Calculated properties

Calculations on Fe3Pt2PdNi6 [Pmm2] with MACE-MPA-0 (machine-learned potential) yield a polycrystalline shear modulus in the Voigt-Reuss-Hill approximation of 92.90 GPa, an aggregate Young's modulus Y (VRH) of 241.8 GPa, a Hill-averaged Poisson ratio of 0.301, a polycrystalline longitudinal sound velocity of 5.390 km s⁻¹, a transverse elastic wave velocity in the polycrystal of 2.873 km s⁻¹ and a Debye temperature from elastic constants of 411.8 K. With PET-MAD-S 1.6 (machine-learned potential), we obtain for MoRh$_{4}$ [I4/mmm] a polycrystalline shear modulus in the Voigt-Reuss-Hill approximation of 125.0 GPa, an aggregate Young's modulus Y (VRH) of 318.4 GPa, an elastic constant C$_{11}$ of 435.6 GPa, an elastic constant C$_{12}$ of 80.22 GPa, an elastic constant C$_{13}$ of 173.6 GPa and an elastic constant C$_{33}$ of 382.9 GPa. Calculations on KB$_{3}$S$_{5}$ [P1] with PET-OMat-S (machine-learned potential) yield a polycrystalline shear modulus in the Voigt-Reuss-Hill approximation of 11.37 GPa, an aggregate Young's modulus Y (VRH) of 28.99 GPa, a Hill-averaged Poisson ratio of 0.275, a polycrystalline longitudinal sound velocity of 4.335 km s⁻¹, a transverse elastic wave velocity in the polycrystal of 2.415 km s⁻¹ and a Debye temperature from elastic constants of 286.0 K. With MACE-MPA-0 (machine-learned potential), we obtain for MgZnSe2 [I-42d] a polycrystalline shear modulus in the Voigt-Reuss-Hill approximation of 20.66 GPa, an aggregate Young's modulus Y (VRH) of 54.51 GPa, an elastic constant C$_{11}$ of 66.43 GPa, an elastic constant C$_{12}$ of 42.29 GPa, an elastic constant C$_{13}$ of 42.45 GPa and an elastic constant C$_{33}$ of 65.69 GPa. Calculations on TiCu$_{4}$ [I4/m] with PET-OMat-S (machine-learned potential) yield a polycrystalline shear modulus in the Voigt-Reuss-Hill approximation of 47.81 GPa, an aggregate Young's modulus Y (VRH) of 128.4 GPa, an elastic constant C$_{11}$ of 176.5 GPa, an elastic constant C$_{12}$ of 105.9 GPa, an elastic constant C$_{13}$ of 124.1 GPa and an elastic constant C$_{33}$ of 170.0 GPa. With PET-OMat-S (machine-learned potential), we obtain for Rb$_{2}$PbI$_{4}$ [C2/m] a polycrystalline shear modulus in the Voigt-Reuss-Hill approximation of 5.06 GPa, an aggregate Young's modulus Y (VRH) of 12.82 GPa, a Hill-averaged Poisson ratio of 0.268, a polycrystalline longitudinal sound velocity of 1.913 km s⁻¹, a transverse elastic wave velocity in the polycrystal of 1.078 km s⁻¹ and a Debye temperature from elastic constants of 98.06 K. Calculations on Sc$_{5}$IrGa$_{2}$ [I4/mmm] (at the lattice parameters of Ti$_{5}$IrGa$_{2}$) with MACE-MPA-0 (machine-learned potential) yield a polycrystalline shear modulus in the Voigt-Reuss-Hill approximation of 38.56 GPa, an aggregate Young's modulus Y (VRH) of 108.0 GPa, an elastic constant C$_{11}$ of 262.6 GPa, an elastic constant C$_{12}$ of 118.8 GPa, an elastic constant C$_{13}$ of 167.2 GPa and an elastic constant C$_{33}$ of 197.1 GPa. With DFT (PBEsol), we obtain for Sc$_{2}$Ir$_{4}$SnGe [P4/nmm] a polycrystalline shear modulus in the Voigt-Reuss-Hill approximation of 90.30 GPa, an aggregate Young's modulus Y (VRH) of 236.9 GPa, an elastic constant C$_{11}$ of 296.1 GPa, an elastic constant C$_{12}$ of 179.4 GPa, an elastic constant C$_{13}$ of 158.7 GPa and an elastic constant C$_{33}$ of 305.6 GPa. Calculations on scheelite calcium tungstate with PET-OMat-S (machine-learned potential) yield a polycrystalline shear modulus in the Voigt-Reuss-Hill approximation of 16.11 GPa, an aggregate Young's modulus Y (VRH) of 45.03 GPa, an elastic constant C$_{11}$ of 126.1 GPa, an elastic constant C$_{12}$ of 65.98 GPa, an elastic constant C$_{13}$ of 41.88 GPa and an elastic constant C$_{33}$ of 113.7 GPa. Experimentally, CaWO4 (I41/a) has a shear modulus of 37.4 GPa (scheelite, single crystal, 298 K, isotropic average), a Young's modulus of 96 GPa, a C11 of 141 GPa (scheelite, single crystal, 298 K), a C12 of 55.4 GPa (single crystal, 293 K), a C13 of 58.9 GPa (4.2 K, ultrasound velocities) and a C33 of 128 GPa (single crystal, 293 K). With PET-OMat-S (machine-learned potential), we obtain for HfAu$_{5}$ [Cmmm] a polycrystalline shear modulus in the Voigt-Reuss-Hill approximation of 22.93 GPa, an aggregate Young's modulus Y (VRH) of 65.11 GPa, a Hill-averaged Poisson ratio of 0.420, a polycrystalline longitudinal sound velocity of 3.080 km s⁻¹, a transverse elastic wave velocity in the polycrystal of 1.144 km s⁻¹ and a Debye temperature from elastic constants of 146.5 K. Calculations on LiIn$_{2}$BiSe$_{2}$ [I$\bar{4}$m2] with PET-MAD-S 1.6 (machine-learned potential) yield a polycrystalline shear modulus in the Voigt-Reuss-Hill approximation of 16.34 GPa, an aggregate Young's modulus Y (VRH) of 42.27 GPa, an elastic constant C$_{11}$ of 62.81 GPa, an elastic constant C$_{12}$ of 20.88 GPa, an elastic constant C$_{13}$ of 25.96 GPa and an elastic constant C$_{33}$ of 40.57 GPa. Calculations on Ta$_{5}$Ag [C2/m] with PET-OMAD-S (machine-learned potential) yield a polycrystalline shear modulus in the Voigt-Reuss-Hill approximation of 48.55 GPa, an aggregate Young's modulus Y (VRH) of 133.8 GPa, a Hill-averaged Poisson ratio of 0.378, a polycrystalline longitudinal sound velocity of 3.935 km s⁻¹, a transverse elastic wave velocity in the polycrystal of 1.744 km s⁻¹ and a Debye temperature from elastic constants of 225.5 K. With MACE-MPA-0 (machine-learned potential), we obtain for Ta$_{2}$Mn$_{2}$Cr$_{3}$Ru [Pmmm] a polycrystalline shear modulus in the Voigt-Reuss-Hill approximation of 97.17 GPa, an aggregate Young's modulus Y (VRH) of 250.4 GPa, a Hill-averaged Poisson ratio of 0.288, a polycrystalline longitudinal sound velocity of 5.528 km s⁻¹, a transverse elastic wave velocity in the polycrystal of 3.015 km s⁻¹ and a Debye temperature from elastic constants of 413.9 K. With MACE-MPA-0 (machine-learned potential), we obtain for VPdSi [Pnma] a polycrystalline shear modulus in the Voigt-Reuss-Hill approximation of 79.29 GPa, an aggregate Young's modulus Y (VRH) of 208.2 GPa, a Hill-averaged Poisson ratio of 0.313, a polycrystalline longitudinal sound velocity of 6.256 km s⁻¹, a transverse elastic wave velocity in the polycrystal of 3.264 km s⁻¹ and a Debye temperature from elastic constants of 453.4 K. With PET-OMAD-S (machine-learned potential), we obtain for Li$_{2}$InBS$_{4}$ [I$\bar{4}$] a polycrystalline shear modulus in the Voigt-Reuss-Hill approximation of 17.86 GPa, an aggregate Young's modulus Y (VRH) of 47.92 GPa, an elastic constant C$_{11}$ of 72.08 GPa, an elastic constant C$_{12}$ of 29.09 GPa, an elastic constant C$_{13}$ of 47.62 GPa and an elastic constant C$_{33}$ of 63.41 GPa. Calculations on In2PAs [P-4m2] with DFT (PBEsol) yield a polycrystalline shear modulus in the Voigt-Reuss-Hill approximation of 29.06 GPa, an aggregate Young's modulus Y (VRH) of 75.19 GPa, a total energy with respect to the P3m1 structure of -7.03 meV/atom, a Hill-averaged Poisson ratio of 0.294, a H$_{V}$ (empirical estimate) of 4.389 GPa and a polycrystalline longitudinal sound velocity of 4.373 km s⁻¹. Calculations on CuInSe2 [Ima2] (Ima2 order) with PET-OMat-S (machine-learned potential) yield a polycrystalline shear modulus in the Voigt-Reuss-Hill approximation of 20.14 GPa, an aggregate Young's modulus Y (VRH) of 53.47 GPa, a largest normal-mode wavenumber at the simulation cell's Brillouin-zone center of 211.4 cm-1, a ΔE vs. P$\bar{4}$m2 order of 24.49 meV/atom, a Hill-averaged Poisson ratio of 0.327 and a polycrystalline longitudinal sound velocity of 3.773 km s⁻¹. Experiment gives CuInSe2 (I-42d) a shear modulus of 21.81 GPa (polycrystal, 295 K, from pulse-echo speeds of sound) and a Poisson's ratio of 0.35 (polycrystal, 295 K, from pulse-echo speeds of sound). Experiment gives CuInSe2 (chalcopyrite, I-42d) a Young's modulus of 68.8 GPa (ultrasound). Experiment gives CuInSe2 (diamond-like, I-42d) a longitudinal speed of sound of 3.77 km/s (literature experiment). Calculations on RbCaClBr$_{2}$ [Cmcm] (at the lattice parameters of KCaClBr$_{2}$) with DFT (PBEsol) yield a polycrystalline shear modulus in the Voigt-Reuss-Hill approximation of 12.07 GPa, an aggregate Young's modulus Y (VRH) of 31.75 GPa, a Hill-averaged Poisson ratio of 0.315, a polycrystalline longitudinal sound velocity of 3.526 km s⁻¹ and a transverse elastic wave velocity in the polycrystal of 1.833 km s⁻¹. With DFT (PBEsol), we obtain for Ca2SnO4 [I4/mmm] (at 16 GPa) a polycrystalline shear modulus in the Voigt-Reuss-Hill approximation of 84.27 GPa, an aggregate Young's modulus Y (VRH) of 221.4 GPa, an elastic constant C$_{12}$ of 83.23 GPa, an elastic constant C$_{13}$ of 127.6 GPa and an elastic constant C$_{33}$ of 365.0 GPa. With PET-MAD-S 1.6+D3(BJ) (machine-learned potential), we obtain for AgVF$_{6}$ [R$\bar{3}$] a polycrystalline shear modulus in the Voigt-Reuss-Hill approximation of 8.14 GPa, an aggregate Young's modulus Y (VRH) of 21.95 GPa, an elastic constant C$_{11}$ of 41.86 GPa, an elastic constant C$_{12}$ of 14.39 GPa, an elastic constant C$_{13}$ of 18.30 GPa and an elastic constant C$_{33}$ of 31.52 GPa. Calculations on NbZnCd$_{2}$In$_{3}$ [C2/m] with MACE-MPA-0 (machine-learned potential) yield a polycrystalline shear modulus in the Voigt-Reuss-Hill approximation of 36.33 GPa, an aggregate Young's modulus Y (VRH) of 93.33 GPa, a Hill-averaged Poisson ratio of 0.284, a polycrystalline longitudinal sound velocity of 3.970 km s⁻¹, a transverse elastic wave velocity in the polycrystal of 2.178 km s⁻¹ and a Debye temperature from elastic constants of 255.9 K. Calculations on Hf$_{2}$TiCrN$_{4}$ [Imma] (Imma-ordered, unlike-pair fraction 62%) with MACE-MPA-0 (machine-learned potential) yield a polycrystalline shear modulus in the Voigt-Reuss-Hill approximation of 104.0 GPa, an aggregate Young's modulus Y (VRH) of 269.3 GPa, a largest normal-mode wavenumber at the simulation cell's Brillouin-zone center of 594.5 cm-1, a ΔE vs. Cmmm order of 1.859 meV/atom, a Hill-averaged Poisson ratio of 0.295 and a polycrystalline longitudinal sound velocity of 5.936 km s⁻¹. Calculations on Ti3Mo2Al [P4/mmm] with MACE-MPA-0 (machine-learned potential) yield a polycrystalline shear modulus in the Voigt-Reuss-Hill approximation of 39.93 GPa, an aggregate Young's modulus Y (VRH) of 109.6 GPa, an elastic constant C$_{11}$ of 226.9 GPa, an elastic constant C$_{12}$ of 116.4 GPa, an elastic constant C$_{13}$ of 105.7 GPa and an elastic constant C$_{33}$ of 190.8 GPa. With MACE-MPA-0 (machine-learned potential), we obtain for Y$_{3}$ScAl$_{4}$O$_{12}$ [Pm] a polycrystalline shear modulus in the Voigt-Reuss-Hill approximation of 111.1 GPa, an aggregate Young's modulus Y (VRH) of 279.3 GPa, a Hill-averaged Poisson ratio of 0.257, a polycrystalline longitudinal sound velocity of 8.286 km s⁻¹, a transverse elastic wave velocity in the polycrystal of 4.741 km s⁻¹ and a Debye temperature from elastic constants of 721.5 K.